When TlLaSe₂ (P6₃/mmc) is calculated with r2SCAN+rVV10, the electron effective mass is 1.34 m_e. We ran r2SCAN+rVV10 on YSCl (Pmmn) and found that its density is 3.27 g/cm³, its energy above competing phases is 13 meV/atom and its cohesive energy is 5.46 eV/atom. When NbI2Cl3 (P21) is calculated with r2SCAN+rVV10, the formation energy is -1.10 eV/atom. When spinel ZnGa₂O₄ is calculated with hybrid DFT (HSE06), the computed band gap is 4.46 eV. When orthorhombic perovskite BaZrS₃ is calculated with r2SCAN+rVV10, the mean mass of the heavier carrier is 1.69 mₑ. When Y₂Ni₂Ga (Immm) is calculated with DFT (r2SCAN), the resistivity at 300 K is 30.7 μΩ cm. When NbMoN (P4/nmm) is calculated with DFT (r2SCAN), the phonon-limited resistivity at 300 K along the best direction in r2SCAN is 10.02 μΩ cm, the ratio of the highest to the lowest resistivity by direction in r2SCAN is 4.97, the phonon-limited resistivity at 77 K by Ziman's formula in r2SCAN is 1.54 μΩ cm, the rise of the phonon-limited resistivity with temperature at 300 K in r2SCAN is 0.40 % per K, the Drude lifetime of the electrons at 300 K in r2SCAN is 11.4 fs and the plasma energy in r2SCAN is 5.61 eV. We ran DFT (PBEsol) on NaSrAu₄ (Imm2) and found that its logarithmic mean energy of the phonons that couple is 6.6 meV and its product of λ and the phonons' mean square energy is 24 meV². When TiNi3H4 (Pm-3m) is calculated with DFT (r2SCAN), the formation energy is -0.13 eV/atom. We ran DFT (PBEsol) on LiLaGeSe₄ (P2₁) and found that its volume is 27.3 Å³/atom. We ran DFT (r2SCAN) on LuNiIrB (P1) and found that its volume is 14.0 Å³/atom. We ran DFT (r2SCAN) on K₂PbO₃ (Cmc2₁) and found that its volume is 18.5 Å³/atom. Measurements on K2PbO3 (P63/mcm) find a volume of 15.87 Å³/atom (diffraction). When SrCdZnP₂ (P2₁/m) is calculated with DFT (r2SCAN), the hole mass in the heaviest direction is 0.80 mₑ, the holes' distance to the next band at their edge is 0.05 eV, the electrons' least distance to the next band, among the states near their edge is 0.45 eV, the holes' least distance to the next band, among the states near their edge is 0.02 eV, the distance from the electrons' edge to the other spin's is 0.00 eV and the distance from the holes' edge to the other spin's is 0.00 eV. When TbOBr (P4/nmm) (temperature: 300) is calculated with r2SCAN+rVV10, the lattice thermal conductivity in r2SCAN with dispersion forces at 300 K in the best direction is 10.1 W/(m K), the mean lattice thermal conductivity with one isotope of each element at 300 K by the Boltzmann equation in r2SCAN is 7.18 W/(m K), the share of the heat-carrying phonons' scattering that is by four-phonon collisions at 300 K by the Boltzmann equation in r2SCAN is 12 % and the free path beyond which half of the heat is carried at 300 K by the Boltzmann equation in r2SCAN is 20.0 nm. We ran DFT (PBEsol) on Zr2TlN (P63/mmc) and found that its resistivity at 300 K of a square wire 8 nm wide is 55.7 μΩ cm. When YGaAl (P-6m2) is calculated with phonons alone in r2SCAN, at 300 K, the mean free path of electrons at 300 K in r2SCAN is 7.5 nm. When LuRh₃H₄ (Pm-3m) is calculated with DFT (PBE), the density is 11.14 g/cm³, the energy above competing phases is -18 meV/atom, the cohesive energy is 4.11 eV/atom and the states at Fermi level is 0.37 per eV per atom. When LiLu(CN₂)₂ (C2/m) is calculated with hybrid DFT (HSE06), the formation energy is -0.75 eV/atom. We ran DFT (PBEsol) on EuGe2-type BaSi₂ and found that its logarithmic mean energy of the phonons that couple is 19.8 meV, its London penetration depth without defects is 58 nm, its coherence length without defects is 1993 nm and its product of λ and the phonons' mean square energy is 260 meV². We ran DFT (r2SCAN) on LiMoN₂ (R3m) and found that its formation energy is -0.62 eV/atom. Experiment gives LiMoN2 (R3) a formation enthalpy of -390 kJ/mol (high-temperature calorimetry). When La2CeO5 (R-3m) is calculated with DFT (r2SCAN), the formation energy is -3.69 eV/atom. When PbLaO2Br (Cmcm) is calculated with hybrid DFT (HSE06), the magnetic moment is 0.00 μB/atom. When CdAl2SiAs4 (I-42m) is calculated with HSE06 with spin-orbit coupling, the excess of the least direct gap over the band gap by HSE06 with spin-orbit coupling is 0.01 eV and the narrowing of HSE06's band gap by spin-orbit coupling is 0.10 eV. We ran PBEsol, harmonic on Zr₂CN (R-3m) and found that its lowest optical phonon at Γ (negative if imaginary) by PBEsol is 173 cm⁻¹, its highest phonon at Γ without the LO shift by PBEsol is 631 cm⁻¹, its lowest phonon among the waves that double the cell (negative if imaginary) by PBEsol is 121 cm⁻¹, its most imaginary phonon (negative, or 0 if there is none) by PBEsol is 0 cm⁻¹, its top of the phonon spectrum by PBEsol is 638 cm⁻¹ and its mean phonon frequency by PBEsol is 364 cm⁻¹.